Simulation summary

At the HSE06 + spin-orbit coupling level, n-type carriers in SnAuLa3S7 (space group #173) shows an absolute Seebeck coefficient S(T = 300 K) at doping level N = 1e+18 cm⁻³ of -536 μV/K, an absolute Seebeck coefficient S(T = 300 K) at doping level N = 1e+19 cm⁻³ of -339 μV/K, an absolute Seebeck coefficient S(T = 300 K) at doping level N = 1e+20 cm⁻³ of -160 μV/K and an absolute Seebeck coefficient S(T = 300 K) at doping level N = 1e+21 cm⁻³ of -51 μV/K.

At the r2SCAN+U level, TaCeBa2O6 (space group #12) shows a magnetic moment on the cerium atom of 0.93 μ_B.

According to DFT (r2SCAN), Lu2Sn2O7 (lutetium stannate) (space group #227) (300 K) has a median mean free path Λ of thermal energy carriers of 21 nm, a median group velocity of heat-carrying phonons of 3.0 km s⁻¹ and a τ_median of heat-conducting phonons of 4.9 ps.

At the DFT (r2SCAN) level, FePSe (space group P21/c) (at 300 K) shows a κL along a in a single 100 nm grain of 15 W/m-K, a grain-interior phonon thermal conductivity parallel to b at 100 nm grain size of 18 W/m-K and a κL ∥ c (within one 100 nm grain) of 17 W/m-K.

According to DFT (r2SCAN), CoSbS (space group Pbca) (at 300 K) has a κL along a in a single 100 nm grain of 7.8 W/m-K, a grain-interior phonon thermal conductivity parallel to b at 100 nm grain size of 8.8 W/m-K and a κL ∥ c (within one 100 nm grain) of 5.7 W/m-K.

According to r2SCAN + spin-orbit coupling, defect chalcopyrite mercury gallium telluride (remark: The undoped crystal's own electrons and holes change the coefficient by 10 μV/K or more up to 10¹⁸ per cm³ at 900 K, and the second set's often at heavier doping and lower temperature too. Those values hang on the gap, and on giving electrons and holes the same relaxation time. r2SCAN usually makes a gap too narrow. HSE06 gives these bands a gap of 1.25 eV) has a ratio of a-axis electrical conductivity to relaxation time at 600 K without doping of 0.00063 ×10¹⁸ per Ω m s, a ratio of a-axis electrical conductivity to relaxation time at 900 K without doping of 0.025 ×10¹⁸ per Ω m s, a c-axis electrical conductivity per relaxation time σ/τ of the undoped material at 600 K of 0.00049 ×10¹⁸ per Ω m s and a c-axis electrical conductivity per relaxation time σ/τ of the undoped material at 900 K of 0.020 ×10¹⁸ per Ω m s.

At the r2SCAN+U level, Fe2MgO5 (space group #63) shows a root-mean-square displacement of magnesium atoms along a at 298 K of 0.082 Å, a square root of the b-axis mean-square displacement of Mg at 298 K of 0.076 Å, a √⟨u_c²⟩ of Mg at 298 K of 0.067 Å, a root-mean-square displacement of iron atoms along a at 298 K of 0.069 Å, a square root of the b-axis mean-square displacement of Fe at 298 K of 0.060 Å and a √⟨u_c²⟩ of Fe at 298 K of 0.064 Å.

At the r2SCAN + spin-orbit coupling level, holes in the valence band of ULi4O5 (space group #87) shows a peak τ-scaled power factor σS²/τ at 300 K of 11 ×10¹⁰ W/(m K² s), a peak τ-scaled power factor σS²/τ at 600 K of 24 ×10¹⁰ W/(m K² s) and a peak τ-scaled power factor σS²/τ at 900 K of 33 ×10¹⁰ W/(m K² s).

At the r2SCAN and PBEsol level, Y6TaO12 (space group R-3) shows a static dielectric constant ε0 of 21.

According to HSE06 + spin-orbit coupling, RhTaSi (space group #62) has a ratio of a-axis electrical conductivity to relaxation time at 300 K without doping of 50 ×10¹⁸ per Ω m s, a ratio of a-axis electrical conductivity to relaxation time at 600 K without doping of 51 ×10¹⁸ per Ω m s, a ratio of a-axis electrical conductivity to relaxation time at 900 K without doping of 54 ×10¹⁸ per Ω m s, an intrinsic electrical conductivity in the b direction divided by the relaxation time at 300 K of 81 ×10¹⁸ per Ω m s, an intrinsic electrical conductivity in the b direction divided by the relaxation time at 600 K of 86 ×10¹⁸ per Ω m s and an intrinsic electrical conductivity in the b direction divided by the relaxation time at 900 K of 91 ×10¹⁸ per Ω m s.

At the r2SCAN+U level, LiMnO5P (space group #2) (remark: without LO-TO splitting) shows an ω_max(Γ) of 1098 cm^-1.

According to r2SCAN + spin-orbit coupling, n-type carriers in Cu2SrO2 (space group #141) has an absolute Seebeck coefficient S(T = 300 K) at doping level N = 1e+18 cm⁻³ of -412 μV/K, an absolute Seebeck coefficient S(T = 300 K) at doping level N = 1e+19 cm⁻³ of -240 μV/K, an absolute Seebeck coefficient S(T = 300 K) at doping level N = 1e+20 cm⁻³ of -154 μV/K and an absolute Seebeck coefficient S(T = 300 K) at doping level N = 1e+21 cm⁻³ of -49 μV/K.

According to DFT (r2SCAN), MgB2C2 (space group Cmce) (at 600 K) has a κ_lat of 18 W/m-K, an isotope-pure lattice thermal conductivity (LTC) of 20 W/m-K, a lattice thermal conductivity of a polycrystal with 100 nm grains of 16 W/m-K, a phononic thermal diffusivity of 5.3 mm²/s, a volumetric heat capacity at constant volume of 3.45 MJ/(m³ K) and a specific-heat-weighted anharmonic phonon linewidth in percent of frequency of 1.5.

At the DFT (r2SCAN) level, Nd4Na5Si4O16F (space group #82) shows a √⟨u²⟩ per Cartesian component for Na at 0 K of 0.074 Å, a √⟨u²⟩ per Cartesian component for Nd at 0 K of 0.032 Å, a √⟨u²⟩ per Cartesian component for Si at 0 K of 0.041 Å, a √⟨u²⟩ per Cartesian component for O at 0 K of 0.060 Å and a √⟨u²⟩ per Cartesian component for F at 0 K of 0.067 Å.

According to r2SCAN + spin-orbit coupling, Ag3YSe3 (space group #148) (remark: The undoped crystal's own electrons and holes change the coefficient by 10 μV/K or more up to 10¹⁸ per cm³ at 900 K, and the second set's often at heavier doping and lower temperature too. Those values hang on the gap, and on giving electrons and holes the same relaxation time. r2SCAN usually makes a gap too narrow. HSE06 gives these bands a gap of 1.49 eV) has an intrinsic Seebeck coefficient at 600 K with DOS scattering of -865 μV/K and an intrinsic Seebeck coefficient at 900 K with DOS scattering of -575 μV/K.

According to r2SCAN+U+rVV10, CrOCl (space group Pmmn) (at 300 K) has a frequency below which phonons contribute 50% of κL of 86 cm^-1 and a frequency below which phonons contribute 90% of κL of 247 cm^-1.

According to r2SCAN+rVV10, GaCuTeSe (space group #9) (remark: without LO-TO splitting) has an ω_max(Γ) of 238 cm^-1.

According to r2SCAN+rVV10, Td-tungsten telluride (600 K) has a median heat-carrier speed in the least thermally conductive direction of 1.1 km s⁻¹ and a median relaxation time of heat-carrying phonons along the lowest-κ direction of 65 ps.

At the r2SCAN+rVV10 level, NdKGeS4 (space group #4) (remark: without LO-TO splitting) shows an ω_max(Γ) of 423 cm^-1.

According to DFT (r2SCAN), CuCrSe2 (copper chromium diselenide) (space group #160) (300 K) has a median mean free path Λ of thermal energy carriers of 54 nm, a median group velocity of heat-carrying phonons of 2.4 km s⁻¹ and a τ_median of heat-conducting phonons of 21 ps.

At the r2SCAN + spin-orbit coupling level, holes in the valence band of CuBaSi2P3 (space group #11) (remark: The undoped crystal's own electrons and holes change the coefficient by 10 μV/K or more up to 10¹⁸ per cm³ at 900 K, and the second set's often at heavier doping and lower temperature too. Those values hang on the gap, and on giving electrons and holes the same relaxation time. r2SCAN usually makes a gap too narrow. HSE06 gives these bands a gap of 1.13 eV) shows an absolute Seebeck coefficient S(T = 600 K) at doping level N = 1e+18 cm⁻³ of 556 μV/K, an absolute Seebeck coefficient S(T = 600 K) at doping level N = 1e+19 cm⁻³ of 361 μV/K, an absolute Seebeck coefficient S(T = 600 K) at doping level N = 1e+20 cm⁻³ of 180 μV/K and an absolute Seebeck coefficient S(T = 600 K) at doping level N = 1e+21 cm⁻³ of 59 μV/K.

At the r2SCAN+rVV10 level, BeCd3Te4 (space group #215) shows a ΔE_hull of 30 meV/atom, an E_coh of 2.71 eV/atom, a calculated density of 5.71 g/cm^3 and a spin-orbit-corrected formation energy per atom of -0.465 eV/atom.

At the DFT (r2SCAN) level, BiLuO4 (space group #15) shows a static dielectric constant ε0 of 22.

According to DFT (r2SCAN), LiO8 (space group #166) has a √⟨u²⟩ per Cartesian component for Li at 298 K of 0.171 Å and a √⟨u²⟩ per Cartesian component for O at 298 K of 0.180 Å.

At the r2SCAN+U and HSE06 level, tavorite lithium iron fluorosulphate (space group #2) shows a largest ωLO among the polar modes of 1252 cm^-1.

At the HSE06 + spin-orbit coupling level, n-type carriers in IrCuSiS4 (space group #74) shows a peak τ-scaled power factor σS²/τ at 300 K of 8.1 ×10¹⁰ W/(m K² s), a peak τ-scaled power factor σS²/τ at 600 K of 28 ×10¹⁰ W/(m K² s) and a peak τ-scaled power factor σS²/τ at 900 K of 50 ×10¹⁰ W/(m K² s).

At the DFT (r2SCAN) level, Ga5Pd (space group #140) shows a λ of 0.50, a Σλ_ν/λ for the three lowest phonon branches (ν = 1–3) of 22 %, a superconducting Tc of 0.77 K, an anisotropic superconducting transition temperature of 0.79 K, a Tc^McMillan of 0.91 K and a superconducting transition temperature from the Allen–Dynes formula of 0.93 K. Measurements on it find an electron–phonon coupling constant of 0.49 (single crystal, by McMillan's formula, inverted McMillan formula) and a superconducting temperature of 1.6 K (by magnetisation and heat capacity).

At the DFT (r2SCAN) level, ZnCu2SiTe2S2 (space group #5) shows a temperature coefficient of the conduction band edge at 300 K (fixed lattice) of -0.22 meV/K, a CBM ZPR (fixed lattice) of -38 meV and an electron–phonon renormalisation of the conduction band minimum at 300 K with fixed lattice parameters of -83 meV.

According to DFT (r2SCAN), In6Ca2BaO12 (space group #174) has a ΔE_hull of 0.0 meV/atom, an E_coh of 4.84 eV/atom and a calculated density of 6.60 g/cm^3.

According to DFT (r2SCAN), IrAgBaF6 (space group #149) (remark: has imaginary modes) has an electronic contribution to the dielectric constant of 2.50, a n of 1.58, a refractive index anisotropy (Δn) of 0.068, a reflectivity below the band gap of 0.051, an optical polarizability of 12.7 Å³ per formula unit and a largest ωLO among the polar modes of 527 cm^-1.

At the DFT (r2SCAN) level, Ba3SrIr2O9 (space group C2/c) (remark: without LO-TO splitting) shows an ω_max(Γ) of 767 cm^-1.

According to HSE06 + spin-orbit coupling, n-type carriers in Sn2HfBa3O9 (space group #164) has an absolute Seebeck coefficient S(T = 900 K) at doping level N = 1e+18 cm⁻³ of -489 μV/K, an absolute Seebeck coefficient S(T = 900 K) at doping level N = 1e+19 cm⁻³ of -293 μV/K and an absolute Seebeck coefficient S(T = 900 K) at doping level N = 1e+20 cm⁻³ of -122 μV/K.